Computed values

We ran PBEsol on silver indium telluride (R-3m, no. 166) and found that its formation enthalpy is -0.17 eV/atom. When AgInTe2 (I-42d) is measured, the formation enthalpy is -115.1 kJ/mol (powder, 298 K, solid-state EMF at 420-489 K).
When Ca2TiNbO6 (P4/mmm, no. 123) is calculated with PBEsol, the formation enthalpy is -3.03 eV/atom.
We ran PBE on InGaAsSb (R3m) and found that its formation enthalpy is -0.21 eV/atom.
When Zn7S6Se (R3m, no. 160) is calculated with PBE, the formation enthalpy is -0.78 eV/atom.